{"formula": "YFe₃", "sg": "No. 166", "xc": "B3LYP", "m_spin(Y) [μB]": 0.62, "m_spin(Fe) [μB]": 2.85, "lab value": "ordered moment 1.77 μB (polycrystal, for Fe, 2 K, mean over Fe sites)"}
{"formula": "hcp Y", "xc": "DFT-PBE", "m_spin(Y) [μB]": 0.00}